rhombohedral KNbO3 in R3m was studied in WC, where its calculated bandgap equals 2.4 eV.

B2 RhAl in Pm-3m was studied in MACE-MPA-0 (machine-learned potential), where its volume equals 14 Å³/atom.

Within LDA (VWN), β-BiI (C2/m (form 1) before relaxation) is found to have a calculated bandgap of 0.5 eV. Experiment gives BiI (C2/m) a band gap of 0.14 eV (ARPES on cleaved).

InSn2N in P63/mmc was studied in PET-OMAD-S (machine-learned potential), where its softest optical mode frequency at q = 0 (negative if unstable) equals 18.02 cm^-1.